formula, symmetry, case, functional, remark, result, experimental value
Ni4Pd6H, Cmmm, -, DFT-r2SCAN, -, magnetic moment 0.46 μ_B/atom, -
rock-salt GeSe, -, -, r2SCAN+rVV10, -, magnetic moment 0.00 μ_B/atom, -
hexagonal MgVMo3N6, P-6c2, -, DFT-PBEsol, -, magnetic moment 0.09 μ_B/atom, -
tetragonal Cs2TlGaO4, I-4, -, DFT-r2SCAN, -, magnetic moment 0.00 μ_B/atom, -
Cr6Se2S7, Pca21, -, r2SCAN+rVV10, -, magnetic moment 1.20 μ_B/atom, -
orthorhombic GaTiO3, Cmcm, -, r2SCAN+U, -, computed minimum direct band gap 1.43 eV, -
rhombohedral HfTi7MnB18, R3m, "double counting: following, bands: r2scan, kelvin: 600", "r2SCAN+DMFT at 600 K, paramagnetic", -, paramagnetic DMFT band gap 0.0 eV; largest PM-state long-lived site magnetic moment along one axis calculated with DMFT 1.46 μB; largest instantaneous local magnetic moment along one axis from DMFT 2.35 μB, -
PdBi, P63/mmc, no spin, r2SCAN+rVV10, -, ρ_calc 11.10 g cm⁻³; crystal binding energy relative to isolated atoms 3.60 eV atom⁻¹; DOS(E_F) 0.337 per eV per atom, "PdBi (sobolevskite, P63/mmc): density 11.88 g/cm³ (X-ray density)"
trigonal Tl6Ba6Hf4IrTa7O36, P3m1, -, DFT-r2SCAN, -, volume 13.7 Å3/atom, -
trigonal Ca2GaZr2N5, P3m1, -, DFT-r2SCAN, -, magnetic moment 0.00 μ_B/atom, -
rhombohedral Cu2Ge2Te3, R-3m, -, r2SCAN+rVV10, -, ρ_calc 6.76 g cm⁻³; energy above the convex hull of competing phases 114 meV per atom; crystal binding energy relative to isolated atoms 3.40 eV atom⁻¹, -
orthorhombic LiCuVO4, -, -, DFT-r2SCAN, -, computed band gap 1.08 eV, "optical gap 2.15 eV (single crystal, along b, ellipsometry on cooling)"
orthorhombic BaPbZr2O6, Pmc21, -, DFT-HSE06, -, computed minimum direct band gap 5.03 eV, -
rhombohedral Zr3CO4, R-3m, -, r2SCAN+rVV10, -, magnetic moment 0.00 μ_B/atom, -
Cs4VS5, C2/m, -, DFT-HSE06, -, computed band gap 2.24 eV, -
trigonal Fe2ScIrO6, P-3m1, -, DFT-r2SCAN, -, computed band gap 0.13 eV, -
monoclinic Lu2VMnC3, Cm, -, DFT-PBEsol, -, formation energy -0.47 eV atom⁻¹, -
tetragonal InThMo2N5, P4/mmm, -, DFT-r2SCAN, -, ρ_calc 8.17 g cm⁻³; energy above the convex hull of competing phases 277 meV per atom; crystal binding energy relative to isolated atoms 5.43 eV atom⁻¹; DOS(E_F) 0.36 per eV per atom, -
tetragonal In2TeSe4, I4/m, -, r2SCAN+rVV10, -, formation energy -0.49 eV atom⁻¹, -
orthorhombic Rb2(NH2)Cl, Pmmn, -, r2SCAN+rVV10, -, magnetic moment 0.00 μ_B/atom, -
monoclinic Ga4VO8, C2/m, -, r2SCAN+U, -, ρ_calc 5.31 g cm⁻³; energy above the convex hull of competing phases 0 meV per atom, -
triclinic Cs5GeO3(NH)(NH2), P1, "gap: HSE06, wavelength: 589, thickness: 500", "r2SCAN with independent particles and HSE06's gap, at long wavelengths", -, independent-particle refractive index in the long-wavelength limit 1.78; independent-particle birefringence Δn in the long-wavelength limit 0.037, -
monoclinic Nb2Sb2O7, C2/c, spin polarisation off, r2SCAN+rVV10, -, computed minimum direct band gap 0.94 eV, -
Al2S3, R3m, -, r2SCAN+rVV10, -, formation energy -1.24 eV atom⁻¹, "Al2S3 (P61): formation enthalpy -172.9 kcal/mol (298 K, combustion microbomb calorimetry)"
trigonal NiTiB6N6F6, P312, -, r2SCAN+rVV10, -, modulus of rigidity (G) 59 GPa; Young's modulus of elasticity 146 GPa, -
orthorhombic YFe4Si2, Pnnm, -, DFT-PBEsol, the magnetic order is undecided, maximum local magnetic moment 1.52 μB; magnetic polarization J 0.00 T; magnitude of the spin polarization at the Fermi level 0.00 %; energy advantage of parallel spin alignment over the best alternative arrangement -18 meV per magnetic atom, -
Sc5Si3, I4/mcm, -, DFT-r2SCAN, -, computed band gap 0.00 eV, "Sc5Si3 (P63/mcm): band gap 0 eV (metallic, no gap)"
orthorhombic Rb2PtCr2Te4, Fmmm, -, r2SCAN+rVV10, -, volume 31.5 Å3/atom, -
monoclinic Sn2Ge, C2/m, (301) facet, DFT-r2SCAN, -, vacuum work function 4.69 eV, -
rhombohedral Ba2MgIrO6, R-3m, (02-27) facet, DFT-r2SCAN, may be polar, surface energy γ 1.05 J m⁻², -
NiCoSnO5, P-1, -, r2SCAN+U+rVV10, -, volume 11.5 Å3/atom, -
rhombohedral LaSc(BH4)6, R32, -, r2SCANh, -, computed minimum direct band gap 5.11 eV; ρ_calc 1.35 g cm⁻³; energy above the convex hull of competing phases 3 meV per atom, -